rev-vdW-DF2 gives Pb2Si6C7Ge (P3m1) (-1.2% biaxial strain in the (0001) plane) a volume of 13.6 Å³ per atom.
DFT (PBEsol) gives thortveitite-type In<sub>2</sub>Si<sub>2</sub>O<sub>7</sub> (under biaxial strain of -1% in the (001) plane) a calculated smallest direct gap of 2.922 eV.
DFT (r2SCAN) gives Ga6AlSb7 (Imm2) (+1% biaxial strain in the (001) plane, other dimensions held) an energy relative to the unstrained cell of 2.051 meV/atom and a mean in-plane stress, positive in tension of 1.190 GPa.
DFT (PBEsol) gives HfZrC<sub>2</sub> (R-3m, No. 166) a density of states within about 0.2 eV of the Fermi level of 0.148 states/eV per atom, a Drude plasma energy (mean over directions) of 3.315 eV, a Drude plasma energy (in the basal plane) of 3.321 eV, a Drude plasma energy (along c) of 3.304 eV, a resistivity times mean free path, ρλ (mean over directions) of 30.49 10⁻¹⁶ Ω m² and a resistivity times mean free path, ρλ (in the basal plane) of 30.44 10⁻¹⁶ Ω m².
HSE06@PBE gives vacancy-ordered double perovskite Cs<sub>2</sub>PdCl<sub>6</sub> (Fm-3m, No. 225) (at the lattice parameters of Cs<sub>2</sub>PdBr<sub>6</sub>) a calculated band gap of 2.86 eV.
DFT (PBEsol) gives 4H-Au a volume of 17.0 Å³ per atom. As measured, Au (Fm-3m) has a volume of 16.88 Å³/atom (293 K, diffraction).
PET-MAD-S 1.6+D3(BJ) (machine-learned potential) predicts that In<sub>4</sub>As<sub>3</sub>Sb (Amm2, No. 38) has an energy of formation of -0.31 eV per atom.
r2SCAN+D3(BJ) predicts that HfPtSe<sub>4</sub> (C2/m, No. 12) (under biaxial strain of -0.5% in the (100) plane) has a calculated smallest direct gap of 0.632 eV.